Simulation summary

Q: What does r2SCAN give for the (110) surface of ZrPtIn (space group F-43m) (4.5 Å film)?
A: The work function is 4.33 eV.

Q: What does r2SCAN give for a neutral B interstitial in TaTi2C2Si (space group P-3m1) (48-atom cell)?
A: The density of states within about 0.4 eV of the Fermi level is 0.299 states/eV per atom.

Q: What does r2SCAN give for the neutral tin self-interstitial (Snᵢ) in monoclinic Fe₃Sn₄ (space group C2/m) (28-atom cell)?
A: The density of states within about 0.4 eV of the Fermi level is 0.484 states/eV per atom, the spin polarisation near the Fermi level is -2.86 %, the net spin moment of the cell is 1.355 μB and the largest spin moment on one atom is 2.492 μB.

Task: estimate the r²SCAN+SOC result for a phosphorus substitutional on selenium (PSe) in tetragonal Sc₅CSe₄ (space group I4/m) (1 in 12).
Answer: density of states within about 0.4 eV of the Fermi level 0.438 states/eV per atom

Q: What does PBEsol give for a (110) slab of monoclinic Pt₂Ni₈Ga (space group C2/m) (10.4 Å film)?
A: The work function is 4.96 eV.

Q: What does PBEsol+U give for a (001) slab of scheelite-type scandium vanadate (10.5 Å film)?
A: The ionization potential is 7.73 eV.

Q: What does r2SCAN give for the (11-20) surface of KLi2LuSb2 (space group P-3m1) (11.5 Å film)?
A: The surface energy is 0.51 J/m².

Task: estimate the PBEsol result for monoclinic ThZrTiO₆ (space group Cm).
Answer: volume 13.6 Å³ per atom

Q: What does PBEsol give for a bismuth substitutional on cadmium (BiCd) in perovskite cadmium metastannate (1 in 8) (remark: doubtful)?
A: The substitution energy is 0.56 eV.

Task: estimate the HSE12s result for a (111) slab of antifluorite dimagnesium carbide (9.4 Å film).
Answer: calculated smallest direct gap 1.176 eV

Task: estimate the MACE-MPA-0 (machine-learned potential) result for orthorhombic Hf₅CdSi₄ (space group Imma) (far pair).
Answer: interaction energy of the pair (negative for attraction) 0.408 eV

Task: estimate the r2SCAN result for the (110) surface of AuCu4 (space group I4/mmm) (7.7 Å film).
Answer: work function 4.78 eV

Q: What does HSE06 give for a (100) slab of monoclinic InMnF₃ (space group C2/m) (16.2 Å film) (remark: not the ground state)?
A: The mean distance to the nearest neighbour is 2.094 Å, the distance between the film's outermost nuclei is 14.67 Å and the shortest distance between two atoms is 1.981 Å.

Task: estimate the HSE06 result for Co substituting for Ni (site 1 of 4) in Ni2InSn (space group Pmm2) (1 in 12).
Answer: density of states within about 0.4 eV of the Fermi level 0.346 states/eV per atom

Task: estimate the r2SCAN result for a (110) slab of tetragonal Ti₄Al₅ (space group I4/mmm) (6.1 Å film).
Answer: mean distance to the nearest neighbour 2.724 Å, distance between the film's outermost nuclei 4.133 Å and shortest distance between two atoms 2.706 Å

Q: What does vdW-DF-C09 give for a neutral boron interstitial (Bᵢ) in rhombohedral NbMo₇ (space group R3̄m) (32-atom cell)?
A: The density of states within about 0.4 eV of the Fermi level is 0.609 states/eV per atom.

Q: What does LDA give for BaAu3Bi3 (space group P63/m)?
A: The density of states within about 0.4 eV of the Fermi level is 0.388 states/eV per atom.

Q: What does HSE12 give for a (001) slab of tetragonal Ti₂Rh₃ (space group I4/mmm) (22.4 Å film)?
A: The calculated band gap is 0.00 eV.

Q: What does r2SCAN give for hexagonal V₄SnC₂Se (space group P6̄m2)?
A: The density of states within about 0.4 eV of the Fermi level is 0.711 states/eV per atom.

Q: What does vdW-DF3-opt1 give for a (101) slab of tetragonal Ti₄Ru₅Al (space group P4/mmm) (6.0 Å film) (remark: doubtful: it includes the strain energy of another functional's geometry)?
A: The surface energy is 3.15 J/m².

Task: estimate the r2SCAN result for tetragonal ordered Cu₄Sn₀.₅Ge₀.₅ (space group P422) (remark: doubtful).
Answer: shear modulus (Hill average) 26.59 GPa, Poisson's ratio (Hill average) 0.397, longitudinal speed of sound in a polycrystal 4.343 km/s, transverse speed of sound in a polycrystal 1.794 km/s and elastic Debye temperature 250.4 K

As measured, undoped Al2O3 (R-3c) has a band gap of 8.8 eV.
Q: What does HSE06 give for a cadmium substitutional on aluminum (CdAl) (site 6 of 6) in monoclinic aluminum oxide (space group Pm) (1 in 12)?
A: The calculated widest gap near the Fermi level is 4.297 eV, the calculated gap between filled and empty levels is 0.821 eV, the net spin moment of the cell is 1 μB and the largest spin moment on one atom is 0.351 μB.

Task: estimate the r²SCAN+SOC result for a (101̄0) slab of hexagonal ScTiIr (space group P6̄2m) (15.0 Å film).
Answer: density of states within about 0.2 eV of the Fermi level 1.034 states/eV per atom

Q: What does HSE06 give for a (112̄0) slab of hexagonal YbPt₂B (space group P6₂22) (3.6 Å film) (remark: doubtful: it includes the strain energy of another functional's geometry)?
A: The surface energy is 1.38 J/m².

Task: estimate the PBEsol result for a (101̄0) slab of hexagonal Hf₆PtP₂ (space group P6̄2m) (6.3 Å film).
Answer: density of states within about 0.2 eV of the Fermi level 1.109 states/eV per atom

Q: What does PBEsol give for a slab cut parallel to the (0001) plane of CoNi₃Cu₂ (about 12 Å thick, with Pt for the outermost Ni)?
A: The mean distance to the nearest neighbour is 2.443 Å, the height between the outermost atoms is 10.53 Å and the distance from a replaced site to the nearest atom of the rest of the film is 2.468 Å.

Q: What does PBEsol give for a (001) slab of monoclinic Tl₂HgBr₄ (space group C2/m) (7.7 Å film)?
A: The surface energy is 0.06 J/m².

Task: estimate the r2SCAN result for a neutral O vacancy (site 1 of 2) in BaMoO3 (space group P63/mmc) (40-atom cell).
Answer: mean outward shift of the defect site's first shell of neighbours -0.020 Å and largest shift of a host atom 0.070 Å

Task: estimate the PBEsol result for a (110) slab of tetragonal Hf₃Zr₂CN₄ (space group I4mm) (6.8 Å film) (remark: doubtful).
Answer: density of states within about 0.2 eV of the Fermi level 0.243 states/eV per atom

Task: estimate the N12 result for Sc3As2Te (space group P63/mmc).
Answer: density of states within about 0.4 eV of the Fermi level 0.311 states/eV per atom

Task: estimate the LAK result for cubic GaMg₃ (space group Pm3̄m).
Answer: density of states within about 0.4 eV of the Fermi level 0.385 states/eV per atom

Q: What does PBEsol give for tetragonal CaCu₈As₄ (space group I4/m)?
A: The energy of formation is -0.18 eV per atom.